cubic perovskite potassium tantalate, (110) biaxial strain, ε = -1% by SCAN => theoretical minimum vertical band gap 3.216 eV; vs lab value: unstrained KTaO3 (Pm-3m): smallest direct gap = 4.35 eV (single crystal, spectroscopic ellipsometry)
Cd5SSeTe3 [Cm], +3% biaxial strain in the (001) plane by PBE0 => theoretical minimum vertical band gap 1.845 eV
AuC6F5 [Cmcm, orthorhombic] by HSE06+D3 => theoretical minimum vertical band gap 3.878 eV
Pb3Sn2CdTe6 [C2/m, monoclinic] by DFT (PBEsol) (remark: doubtful: the gap is so narrow that the bands may be crossed or inverted) => theoretical minimum vertical band gap 0.604 eV
Zr3Pt2NiGe3 [P3m1, trigonal], (11-20) biaxial strain, ε = -0.5% by HSE06 hybrid DFT => theoretical minimum vertical band gap 1.804 eV, reciprocal of the direction-averaged inverse hole effective mass 0.427 m_e, E_strained − E_unstrained 0.831 meV/atom, mean in-plane normal stress in the tension-positive convention -1.449 GPa
C9H5N [P-1, triclinic], under 0.5 GPa by GW (G₀W₀@r²SCAN) => theoretical minimum vertical band gap 5.209 eV
Cu2Bi2ZrO4Se2 [I4/mmm, tetragonal] by HLE17 => theoretical minimum vertical band gap 1.375 eV
C12H6N2O2S2 [P21/c] by r²SCAN0 => theoretical minimum vertical band gap 2.414 eV
Cs2HfO3 [P21/c] by r2SCAN meta-GGA => theoretical minimum vertical band gap 3.614 eV
C4H5BrN2O [P-1, triclinic], (001) biaxial strain, ε = -1% by HSE06+D3 => theoretical minimum vertical band gap 5.227 eV
Cu3TaS3Te [R3m, rhombohedral], under uniaxial strain of -1% in the [1-100] direction by r2SCAN meta-GGA => theoretical minimum vertical band gap 2.261 eV
Cs2K3AuO2Te [P-4m2], on the lattice of K3Rb2AuO2Te by HISS => theoretical minimum vertical band gap 2.944 eV
MgCdZn5O7 [R3m], at 10 GPa by HSE06 hybrid DFT => theoretical minimum vertical band gap 2.009 eV
N (nitrogen) [R-3c, rhombohedral], shear strain of +2.4% between the [1-100] and [11-20] directions by GW (G₀W₀@r²SCAN) => theoretical minimum vertical band gap 13.65 eV; vs lab value: N2 (Pa-3): optical gap = 8.5 eV (film, 6 K, VUV absorption)
Sc2S2Se [R-3m, rhombohedral] by rev-vdW-DF2 => theoretical minimum vertical band gap 2.132 eV
C8H4Cl2N2 [C2/c, monoclinic], under 8 GPa by GLLB-SC => theoretical minimum vertical band gap 3.021 eV